Simulation summary

Formula  Space group  Case  Method  Remark  Result  observed
orthorhombic NiNa₂O₂  Cmc2₁  -  r2SCAN+U  -  bulk modulus 83 GPa  -
(011) monoclinic Ta₃Zr₂Ge₄ surface  P2₁/c  -  r²SCAN  -  work function 3.97 eV  -
(101̄4) rhombohedral Y₂N surface  R3̄m  -  r2SCAN+rVV10  -  work function 2.89 eV  -
Ruddlesden-Popper Ti₂Ca₃O₇  -  neutral vacancy on the O sublattice (V_{O})  r²SCAN  -  change of the net moment by a vacancy 0.00 μB  -
orthorhombic TaCuRb₂S₄  Fddd  -  r2SCAN+rVV10  -  volume 27.5 Å³/atom  volume = 28.19 Å³/atom (diffraction)
La4AuTe3  Cmmm  -  r²SCAN  the magnetic order is undecided  largest atomic moment 0.06 μB; magnetisation 0.03 T; size of the spin polarisation at Fermi level 25 %; lead of parallel spins over the best other order 1 meV per magnetic atom  -
orthorhombic Ni₂Sc₂Si  Immm  -  GGA-PBEsol  -  density 5.22 g/cm³; energy above competing phases 22 meV/atom; states at Fermi level 0.85 per eV per atom  -
orthorhombic IrTi₃N  Imma  face: (1 2 1)  r²SCAN  -  surface energy of the lowest termination of (121) 2.35 J/m²; work function of the lowest termination of (121) 2.85 eV  -